Within DFT-r2SCAN, LaNi$_{2}$P$_{2}$ (space group I4/mmm, No. 139) (at a pressure of 7.5 GPa) is found to have a ρ$_{ph}$(300 K) in the ab plane of 27.38 uOhm cm, a phonon-limited resistivity along the c axis at 300 K of 16.33 uOhm cm, an electron-phonon interaction constant lambda of 0.352 and a mean free path of electrons at 300 K of 8.106 nm. Experimentally, LaNi2P2 (I4/mmm) at ambient pressure has a resistivity of 152 μΩ cm (polycrystal, 300 K, four-probe ac).

MgAg$_{2}$SiTe$_{4}$ (space group I-42m, No. 121) ((100) plane strained biaxially by -1%) was studied in MACE-MPA-0 (machine-learned potential), where its cell volume per atom equals 32 Å³ per atom.